| compound | space group | case | method | remark | result | measured |
|---|---|---|---|---|---|---|
| B<sub>3</sub>PAsSb | P3m1 | - | PBE0@PBE | - | theoretical bandgap energy 1.68 eV | - |
| Bi<sub>3</sub>SbTe<sub>6</sub> | - | two-dimensional structure | rSCAN | - | E<sub>vac</sub> − E<sub>CBM</sub> 4.46 eV | - |
| GaAl2PSb2 | P3m1 | - | DFT-PBE | - | lattice parameter a 4.228 Å; cell length c 20.78 Å; ρ 4.111 g/cm^3; mean NN distance 2.535 Å; mean separation ⟨d⟩ between phosphorus and its 4 closest neighbors 2.495 Å | - |
| ordered SnS<sub>1.25</sub>Se<sub>0.75</sub> | Pm | - | PBE+D3(BJ) | - | lattice parameter a 6.457 Å; lattice parameter b 3.738 Å; cell length c 11.80 Å; lattice angle β of the conventional cell 90.33 ° | - |
| rhombohedral GeBiSbTe4 | #160 | 2D slab, 1 monolayer | rev-vdW-DF2 | doubtful | VBM depth below vacuum 5.37 eV | - |
| LuAu2In | Fm-3m | - | DFT-PBEsol | - | electronic density of states near the Fermi level (within about 0.2 eV) 0.415 states/eV per atom; Fermi velocity averaged over the Fermi surface 9.043 10⁵ m/s | - |
| W2Mo2SeTe7 | Pm | - | rev-vdW-DF2 | doubtful | CBM effective mass 0.48 m_0 | - |
| FeCoNiAl (110) surface | P4mm | 4.1 Å thick | DFT-PBEsol | - | specific surface energy 2.02 J/m^2 | - |
| ordered Hf<sub>0.5</sub>Zr<sub>0.5</sub>O<sub>2</sub> | P-4m2 | La substituting for Hf, 1 out of 4 | DFT (LDA) | - | total spin moment per cell 0.996 μB; maximum local spin moment 0.060 μB | - |
| Nb<sub>4</sub>N<sub>5</sub> | I4/m | - | PET-OMat-S (machine-learned potential) | - | volume 11.5 Å³/atom | volume = 11.28 Å³/atom (diffraction) |
| ordered Hg<sub>0.4</sub>Zn<sub>0.6</sub>S<sub>0.4</sub>Te<sub>0.6</sub> | Cm | neutral vacancy on the S sublattice (next to 4 Hg), 30-atom simulation cell, with respect to the elemental phases | MACE-MPA-0 (machine-learned potential) | - | energy of formation 0.68 eV | - |
| Ni8Ge5Si3 | Pm | Cu substituting for Ge (site 5 of 5), 1 in 10 | DFT (r2SCAN) | doubtful: it includes the strain energy of another functional's geometry | energy of substitution 0.98 eV | - |